Calculated properties

crystal & symmetry & functional & remark & result & experimental value \\
\hline
hexaindium heptasulfide & P2$_1$/m, monoclinic & B3LYP & - & lattice constant a 9.369 Å; lattice constant b 3.982 Å; lattice constant c 18.017 Å; cell angle β 102.65 degrees & a = 9.088 Å (on the paper's own axes) \\
NaBa2Cu3S5 & C2/m & SCAN & - & lattice constant a 16.488 Å; lattice constant b 5.500 Å; lattice constant c 10.379 Å; cell angle β 98.46 degrees & - \\
spherocobaltite (cobaltous carbonate) & - & r2SCAN+D3 & D3 may have made this false & lattice constant a 4.646 Å; lattice constant c 14.716 Å & a = 4.68 Å (cobaltocalcite) \\
KInS$_2$ & C2/c, monoclinic & revTPSS & - & lattice constant a 11.102 Å; lattice constant b 11.104 Å; lattice constant c 15.186 Å; cell angle β 100.63 degrees & - \\
Re$_4$Si$_7$ & Cm, monoclinic & DFT (PBE) & - & lattice constant a 23.270 Å; lattice constant b 3.157 Å; lattice constant c 8.340 Å & - \\
Fe$_2$BP$_3$O$_{12}$ & P6$_3$/m, hexagonal & revPBE & - & lattice constant a 8.235 Å; lattice constant c 7.613 Å & a = 8.031, c = 7.409 Å (hexagonal) \\
Rb3Ta2AsS11 & Cc & RPBE & it relaxed far from the starting structure & lattice constant a 14.950 Å; lattice constant b 14.624 Å; lattice constant c 10.433 Å; cell angle β 97.83 degrees & - \\
yttrium platinum antimonide & F-43m, cubic & HSE06 hybrid DFT & - & lattice constant a 6.558 Å & a = 6.538 Å (polycrystal, powder X-ray diffraction at room temperature) \\
beryllonite (NaBePO4) & P21/c & DFT (PBE) & - & lattice constant a 8.237 Å; lattice constant b 7.909 Å; lattice constant c 16.549 Å; cell angle β 119.76 degrees & - \\
monticellite (calcium magnesium orthosilicate) & Pnma, orthorhombic & vdW-DF2 & - & lattice constant a 11.268 Å; lattice constant b 6.471 Å; lattice constant c 4.911 Å & a = 11.105, b = 6.381, c = 4.821 Å (diffraction, on the paper's own axes) \\
MgCu2-type ScNi$_2$ & - & MS2 & - & lattice constant a 6.832 Å & a = 6.926 Å (C15 Cu2Mg type) \\
La$_3$CuO$_2$S$_3$ & Pnma, orthorhombic & r2SCANh & - & lattice constant a 14.065 Å; lattice constant b 3.937 Å; lattice constant c 12.548 Å & a = 14.032, b = 3.934, c = 12.521 Å (diffraction, on the paper's own axes) \\